With PBE, we obtain for K3GaS3 in P21/c (on the lattice of K3GaSe3) a calculated band gap of 2.4 eV.
Calculations on NaCO2 in P21/c (-1% uniaxial strain along [010]) with HSE06@PBE yield a calculated band gap of 5.3 eV.
Calculations on Rb<sub>2</sub>CdSe<sub>2</sub>O<sub>6</sub> in R-3m with HSE06@PBE yield a calculated band gap of 5.5 eV. Measurements on it find a band gap of 4.75 eV (powder, UV-vis diffuse reflectance).
With LDA (VWN), we obtain for Sc<sub>2</sub>RuBiO<sub>6</sub> in R3 (under biaxial strain of +1.5% in the (0001) plane) a calculated band gap of 0.0 eV.
With LDA, we obtain for LaSc5GaN7 in Cm a calculated band gap of 0.3 eV.
Calculations on HfTaC<sub>2</sub> in P4/mmm (in the TiTaC<sub>2</sub> lattice) with PBEsol yield a calculated band gap of 0.0 eV.
Calculations on 4H-silicon carbide in P6<sub>3</sub>mc (initial space group P63mc, form 1) with GW (G₀W₀@PBE) yield a calculated band gap of 3.1 eV. Experiment gives it a band gap of 3.26 eV (4H, indirect).
With vdW-DF2, we obtain for Mg<sub>2</sub>Zn<sub>3</sub>O<sub>5</sub> in R3m (at 6 gigapascals) a calculated band gap of 1.6 eV. When Zn0.6Mg0.4O (alloy, wurtzite, P63mc) is measured, the optical gap is 4.35 eV (film, 298 K, direct-gap plot, excitonic edge, barrier layer, optical transmittance).
Calculations on Ga<sub>3</sub>Al<sub>2</sub>As<sub>2</sub>Sb<sub>3</sub> in Imm2 (applied [001]–[010] shear of +5.4%) with optB86b-vdW yield a calculated band gap of 0.2 eV.
Calculations on Ge<sub>4</sub>S<sub>7</sub>Se in P3m1 (under biaxial strain of +1% in the (0001) plane) with PBE+D3(BJ) yield a calculated band gap of 0.0 eV.
With PBEsol, we obtain for ZrPtSi in P4222 (-0.5% uniaxial strain along [100]) a calculated band gap of 0.0 eV.
Calculations on In2AlN3 in Cmc21 with HSE06@PBE yield a calculated band gap of 1.7 eV.
With vdW-DF-C09, we obtain for Rb<sub>2</sub>Pd<sub>3</sub>Se<sub>4</sub> in Fddd (uniaxial strain ∥ [010]: -0.5%) a calculated band gap of 0.9 eV.
With PBE0@PBE, we obtain for hexagonal lanthanum oxide in P-3m1 (at 6 gigapascals) a calculated band gap of 6.4 eV. Measurements on La2O3 (P-3m1) at ambient pressure find a band gap of 5.4 eV.
With r2SCAN, we obtain for WMo<sub>3</sub>N<sub>4</sub> in P-3m1 (uniaxial strain ∥ [0001]: -0.75%) a calculated band gap of 0.0 eV.
With TPSS, we obtain for In<sub>3</sub>PAsSb in Imm2 (under biaxial strain of +0.75% in the (001) plane) a calculated band gap of 0.0 eV.